First-principles data

Fe3Pt in P4/mbm / r²SCAN / maximum local moment m_max 3.11 μ_B / magnetisation μ_0M 2.07 T / absolute DOS spin polarization at E_F 59 % / min(E_non-FM) − E_FM 130 meV per magnetic atom [experimental value: Fe3Pt (Cu3Au (L1_2) type, ordered, Pm-3m): saturation moment per atom = 2.2 μB (extrapolated to 0 K, magnetization); Fe3Pt (Pm-3m): ordered moment = 2.7 μB (for Fe)]
cubic TiS₂ / r2SCAN+rVV10 / elongation of the Wulff shape 1 / flatness of the Wulff polyhedron 1 / average surface energy γ_avg of the Wulff particle 0.67 J/m² / energy of formation for a particle 5 nanometres in size -1.394 eV/atom / Wadell sphericity of the Wulff polyhedron 0.91
Al₄Co₂Fe (112) in I4/mmm / r²SCAN / γ_surf 2.20 J/m²
LuTeBr in Pmmn / HSE / computed band gap 2.16 eV
wurtzite MnTe / HSE / maximum local moment m_max 4.51 μ_B / magnetisation μ_0M 0.00 T / min(E_non-FM) − E_FM -50 meV per magnetic atom [experimental value: MnTe (NiAs type, P63/mmc): ordered moment = 5 μB (for Mn)]
Ruddlesden–Popper Al₂Dy₂SrO₇ / r²SCAN / incompressibility 193 GPa [experimental value: bulk modulus = 188 GPa (polycrystal, sound velocity)]
ZnBe3Te4 in P-43m / HSEsol / computed minimum direct band gap 2.58 eV / computed band gap with SOC 2.26 eV / D_calc 5.36 g cm⁻³ / E_compound − E_competing phases 20 meV/atom
Sr₂TeSe₅ in Cmm2 / HSE / computed band gap 1.78 eV
TlSnNb2S4 in Pmm2, (010) surface / r2SCAN+rVV10 / γ_surf 0.47 J/m²
V₅Ta₅Rb₆O₂₈ in Pm / a search for hops corrected in HSE06 (with a learned potential, which alone relaxed some or all structures) / HSE06 migration barrier of interstitial Cu along the lowest-energy path 1.83 eV
GaRh₃Te in P4/nmm / r²SCAN / ΔE_f -0.39 eV/atom
Pb₃O₄ in Pbam / HSE / computed band gap 2.05 eV [experimental value: Pb3O4 (P42/mbc): band gap = 2.1 eV (diffuse reflectance spectroscopy)]
CdP₂O₆N₂H₆ in P3̄ / r2SCAN+D4 / modulus of rigidity 25 GPa / elastic modulus 65 GPa
AlSr₃LiSb₂Se₂ in P2₁/c / r2SCAN+rVV10 / ΔE_f -1.51 eV/atom
GaZr₂Si₃ (102) in Amm2 / r²SCAN / γ_surf 1.59 J/m²
Pt₃Co₂Mn in Cmmm / r²SCAN / modulus of rigidity 89 GPa / elastic modulus 232 GPa
Rb₅SiO₅H (112̄) in C2/m / r²SCAN / valence band maximum below the vacuum level 2.57 eV
Zn₄MnZr in F4̄3m / r²SCAN / modulus of rigidity 62 GPa / elastic modulus 153 GPa
Ta₃HfCu₃O₁₂ (101̄0) in R3̄ / r²SCAN (remark: perhaps lowered by a distortion) / γ_surf 0.08 J/m²
AgK₂SbO₄ (100) in P4/mmm / r²SCAN / γ_surf 0.65 J/m²
ScTlTeO₆ (011̄1) in P321 / r²SCAN (remark: may be polar) / γ_surf 1.16 J/m²
Pd₃TaLi₃S₄ in P4̄3m / r²SCAN / ΔE_f -0.93 eV/atom
MnNiZnO₄ in Imma / r2SCAN+U / atomic volume 10.2 Å3/atom
W₃Ti₂N₆ in P6₃/mcm, without spin polarization / r²SCAN / D_calc 10.79 g cm⁻³ / crystal binding energy relative to isolated atoms 6.69 eV/atom / N(E_F) 0.649 per eV per atom
TcDyNa₂O₆ in P2₁/c / r²SCAN / atomic volume 12.5 Å3/atom
MoTaO₅ in C2/c / r2SCAN+U / atomic volume 12.1 Å3/atom
GaIn₃Pt₄Ta₄ (100) in P4̄3m / r2SCAN+rVV10 (remark: may be polar) / γ_surf 2.44 J/m²
In3GaGeTe4 in Pa-3 / r2SCAN+rVV10 / modulus of rigidity 13 GPa / elastic modulus 33 GPa
Y2ReO6 in P42/mnm / r²SCAN / ΔE_f -2.90 eV/atom
Zr16Nb3N19 in R-3, neutral N vacancy, N-rich / r²SCAN / ΔE_f 0.94 eV
Pt₅RhSi₂ in P2₁/m, without spin polarization / r²SCAN / atomic volume 14.6 Å3/atom
Bi4MgS7 in C2/m / HSE06 with spin-orbit coupling / minimum direct gap minus fundamental gap from HSE06 with spin-orbit coupling 0.00 eV / HSE06 band gap reduction due to spin-orbit coupling 0.81 eV